Within PET-OMAD-S (machine-learned potential), Ta6Zn2AlIn3 (I4mm) is found to have a minimum optical phonon frequency ω_min at the Γ point (imaginary modes negative) of 59.44 cm⁻¹.

Within DFT (r2SCAN), ordered Sn0.5Ge1.5C (P3m1) is found to have a calculated E_gap of 0.0 eV.

Within PET-OMat-S+D3(BJ) (machine-learned potential), Mg2AuGaSe4 (I-42m) (at 4 GPa) (remark: without LO-TO splitting) is found to have a highest Γ-point phonon frequency of 328 cm⁻¹.

ScSnTe (P4/nmm) (at 4 GPa) was studied in hybrid DFT (HSE06), where its calculated E_gap equals 0.0 eV.

SrCaHf2O6 (Pmc2_1) was studied in DFT (r2SCAN) (remark: without LO-TO splitting), where its highest Γ-point phonon frequency equals 803 cm⁻¹.

Within hybrid DFT (HSE06), Zr2V3Cr (R-3m) is found to have an electronic density of states near the Fermi level (within about 0.2 eV) of 0.609 states/eV per atom.

In2Al2N3As (Cmm2) was studied in PBEsol+D3, where its calculated E_gap equals 0.0 eV.

Within DFT-PBEsol, Ga3BP4 (R3m) is found to have a bulk modulus of 96 GPa.

Within hybrid DFT (HSE06), B1 yttrium(III) nitride (-3% uniaxial deformation along [001]) is found to have a volume of 14 Å^3/atom. Measurements on unstrained YN (Fm-3m) find a volume of 14.65 Å³/atom (diffraction).

SrAsH (P2_1/m) was studied in rSCAN, where its E_form equals -0.9 eV atom⁻¹.

Within PET-OMAD-S (machine-learned potential), BeHg2Cd2S5 (Imm2) is found to have a volume of 22 Å^3/atom.

CaZn7O8 (P3m1) was studied in vdW-DF2, where its volume equals 14 Å^3/atom.

Within DFT (r2SCAN), Lu2S3 (C2/c) (remark: without LO-TO splitting) is found to have a highest Γ-point phonon frequency of 334 cm⁻¹. In experiments on Lu2S3 (R-3c), the highest zone-centre phonon is 312 cm⁻¹ (doped, highest Raman peak).

Within DFT (r2SCAN), Ba2Te2SeS (P1) is found to have a density of 4.816 g/cm3, a unit-cell parameter a of 5.168 Å, a length of lattice vector b of 5.597 Å and a length of lattice vector c of 8.854 Å.

Cd2ZnSeTe2 (P3m1) was studied in DFT-PBEsol, where its bulk modulus equals 47 GPa.

B2NP (P-4m2) (at 2 GPa) was studied in DFT (r2SCAN), where its ΔV/V_0 equals -0.847 %.

Within hybrid DFT (HSE06), Cs2K2TiTe4 (C222) is found to have a calculated E_gap of 2.5 eV.

Within MACE-MPA-0 (machine-learned potential), Ta2Si3C4Ge (I-4m2) is found to have a minimum optical phonon frequency ω_min at the Γ point (imaginary modes negative) of 43.82 cm⁻¹.

CaClI (C2/m) was studied in rVV10 (remark: doubtful), where its harmonic mean of the directional hole effective masses equals 1.034 mₑ.

Cs3RbTe2 (P-4m2) was studied in vdW-DF3-opt1, where its minimum optical phonon frequency ω_min at the Γ point (imaginary modes negative) equals 36.62 cm⁻¹.

NbW2C2N (Amm2) was studied in PET-OMat-S (machine-learned potential), where its volume equals 11 Å^3/atom.

Within BLYP, CaZn2La (Fm-3m) is found to have a volume of 27 Å^3/atom.

Within DFT (r2SCAN), GaAl4P2As3 (I-4m2) (-1.5% uniaxial deformation along [110]) is found to have a mean lateral strain ε_lat of 0.490 %.

Within DFT (r2SCAN), TiTaNbC3 (P-3m1) is found to have an E_form of -0.9 eV atom⁻¹.

Rb2AuCuSe2 (C2/m) was studied in DFT (r2SCAN), where its smallest first-neighbour distance of gold equals 2.465 Å and its maximum first-shell bond length around gold equals 2.631 Å.

CsRbSc2O4 (P-6m2) was studied in MACE-MPA-0 (machine-learned potential), where its stiffness matrix element C44 equals 32.39 GPa, its polycrystalline Poisson's ratio ν (Hill average) equals 0.267, its isotropic aggregate V_P equals 5.826 km/s, its polycrystalline transverse sound velocity equals 3.283 km/s and its θ_D^el equals 432.7 K.

RuRh3Al4 (P4/mmm) was studied in AM05, where its E_form equals -1.0 eV atom⁻¹.

Mg4ZnTe5 (I-4m2) was studied in DFT-PBEsol (remark: without LO-TO splitting), where its highest Γ-point phonon frequency equals 289 cm⁻¹.

Within DFT (r2SCAN), RuIrNiAl3 (P4mm) is found to have an E_form of -0.9 eV atom⁻¹.

HfPtNiZn (F-43m) ((111) biaxial strain, ε = +1%) was studied in DFT (LDA), where its volume equals 15 Å^3/atom.

zinc-blende MgSe (F-43m) (+3% biaxial strain in the (110) plane) was studied in hybrid DFT (HSE06), where its calculated smallest valence-to-conduction band gap at the same k-point equals 3.249 eV. As measured, unstrained MgSe (zinc blende, F-43m) has a band gap of 4.05 eV (300 K).

Within BEEF-vdW, H3SBr (R3m) (uniaxial ε_[1-100] = +3%, ε_⊥ = 0) (remark: doubtful: it relaxed to a cell whose proportions differ from the given one's by over 8%) is found to have an energy difference ΔE with respect to the unstrained lattice of 0.757 meV/atom and a longitudinal stress in uniaxial tension (+) or compression (−) of 0.609 GPa.